Measurements on PtSn (P63/mmc) find a formation enthalpy of -117.2 kJ/mol, or -0.6071 eV/atom (298 K, direct calorimetry).
Task: estimate the BEEF-vdW result for NiAs-type PtSn.
Answer: formation enthalpy -0.53 eV atom⁻¹

When Cr3C2 (Pnma) is measured, the bulk modulus is 319 GPa (polycrystal, ultrasonic interferometry).
Task: estimate the r²SCAN+D4 result for Cr3C2 (Pnma).
Answer: compression modulus 241 GPa

Q: What does PBEsol, harmonic, on the crystal relaxed again in that give for chromia (R-3c)?
A: The frequency of the highest optical mode at Γ with LO–TO splitting is 667 1/cm.

Q: What does rev-vdW-DF2 give for marcasite FeTe2 (Pnnm)?
A: The local spin moment on Fe is 0.00 Bohr magnetons.

In experiments on Gd (P63/mmc), a = 3.634, c = 5.781 Å (α, hP2, 298 K).
Q: What does optB86b-vdW give for hcp gadolinium (P6_3/mmc)?
A: The cell parameter a is 3.570 angstrom and the cell length c is 5.695 angstrom.

Task: estimate the rev-vdW-DF2 result for perovskite yttrium orthoferrite.
Answer: local spin moment on Fe 3.49 Bohr magnetons

Task: estimate the PBE+D3 result for alpha-niobium dioxide (I4_1/a) (remark: of the electrons alone, at long wavelengths).
Answer: real part of the refractive index 3.62 and optical birefringence 0.294

Q: What does PBEsol+U give for Ba3NiSb2O9 (P63mc) (on the r2SCAN+D4 structure) (remark: on the structure from r²SCAN+D4)?
A: The clamped-ion dielectric permittivity ε(∞) is 4.77.

Measurements on Dy (P63/mmc) find a volume of 31.53 Å³/atom (49 K, diffraction).
Task: estimate the LAK result for hcp Dy (P63/mmc).
Answer: atomic volume 34.1 A^3/atom

Experiment gives CaSnO3 (Pnma) a volume of 12.42 Å³/atom (diffraction).
Q: What does LAK give for perovskite calcium stannate?
A: The atomic volume is 12.7 A^3/atom.

In the lab, Ca3Fe2Si3O12 (Ia-3d) shows a volume of 10.94 Å³/atom (100 K, diffraction).
Task: estimate the rVV10 result for Ca3Fe2Si3O12 (Ia-3d).
Answer: atomic volume 11.3 A^3/atom

As measured, Ag5SbS4 (Cmc21) has a = 7.833, b = 12.458, c = 8.527 Å (diffraction, on the paper's own axes).
Q: What does BLYP give for stephanite (Ag5SbS4) (remark: it relaxed far from the starting structure)?
A: The cell parameter a is 7.674 angstrom, the length of lattice vector b is 13.365 angstrom and the cell length c is 10.296 angstrom.

Experimentally, CuBr (F-43m) has a C11 of 43.5 GPa and a C12 of 34.9 GPa.
Q: What does DFT (r2SCAN) give for zincblende copper(I) bromide?
A: The modulus of elasticity in shear (isotropic) is 12.2 GPa, the E_iso is 33.7 GPa, the isotropic Poisson's ratio is 0.387, the c11 is 58.3 GPa, the c12 is 45.5 GPa and the c13 is 45.5 GPa.

Experimentally, FePt (P4/mmm) has a = 2.722, c = 3.7 Å (diffraction).
Q: What does r²SCAN+D3 give for L10 iron platinum (P4/mmm)?
A: The cell parameter a is 2.720 angstrom and the cell length c is 3.710 angstrom.

In experiments on MgBr2 (P-3m1), a = 3.818, c = 6.202 Å (hexagonal).
Task: estimate the optB88-vdW result for MgBr2 (P-3m1).
Answer: cell parameter a 3.856 angstrom and cell length c 6.257 angstrom

Q: What does r²SCAN+D3 give for iridium(III) sulfide (Pbcn)?
A: The atomic volume is 15.6 A^3/atom.

As measured, BaTiO3 (P4mm) has a band gap of 3.3 eV (tetragonal).
Q: What does rev-vdW-DF2 give for tetragonal barium titanate?
A: The computed bandgap energy is 1.84 eV.

In the lab, LaNi5 (P6/mmm) shows a shear modulus of 62.34 GPa (polycrystal, 0 K, resonant ultrasound), a Young's modulus of 162.8 GPa (0 K, resonant ultrasound), a Poisson's ratio of 0.31 (ultrasound), a C11 of 190 GPa (hexagonal), a C12 of 96.9 GPa (hexagonal) and a C13 of 84.8 GPa (hexagonal).
Task: estimate the BEEF-vdW result for CaCu5-type lanthanum pentanickel (P6/mmm).
Answer: modulus of elasticity in shear (isotropic) 55.5 GPa, E_iso 145 GPa, isotropic Poisson's ratio 0.306, c11 189 GPa, c12 97.7 GPa and c13 78.8 GPa

Experimentally, GdAgGe (P-62m) has a volume of 20.92 Å³/atom (diffraction).
Task: estimate the PBE0 result for GdAgGe (P-62m).
Answer: atomic volume 21.3 A^3/atom

Task: estimate the hybrid DFT (HSE06) result for rocksalt manganese sulfide (remark: in its own antiferromagnetic order).
Answer: magnetic moment per atom 0.00 μB per atom

Task: estimate the r²SCAN+D3 result for ThCr2Si2-type BaPd2As2.
Answer: atomic volume 20.8 A^3/atom

Measurements on SrCN2 (R-3m) find a volume of 17.12 Å³/atom (293 K, diffraction).
Task: estimate the OFR2 result for beta-strontium cyanamide.
Answer: atomic volume 16.9 A^3/atom

Q: What does DFT (PBE) give for Zn2Te3O8 (C2/c)?
A: The clamped-ion dielectric permittivity ε(∞) is 4.31.

Task: estimate the BEEF-vdW result for DyCuGe (P63mc).
Answer: atomic volume 19.2 A^3/atom